First-principles data

With DFT (PBEsol), we obtain for tantalum zinc nitride (Ta₃ZnN) in Cmcm (at 4 GPa) a volume of 13.7 Å³ per atom. With rVV10, we obtain for C₁₅H₁₀O₂ in P1̄ (at 4.5 GPa) a volume of 7.8 Å³ per atom. In experiments on C15H10O2 (P-1) at ambient pressure, the volume is 9.78 Å³/atom (296 K, diffraction). Calculations on ruthenium palladium iridium silicide (RuPd₄IrSi₃) in Amm2 with N12 yield a volume of 13.9 Å³ per atom. Calculations on SrMgGa4 in P-6m2 with DFT (PBEsol) yield a volume of 20.6 Å³ per atom.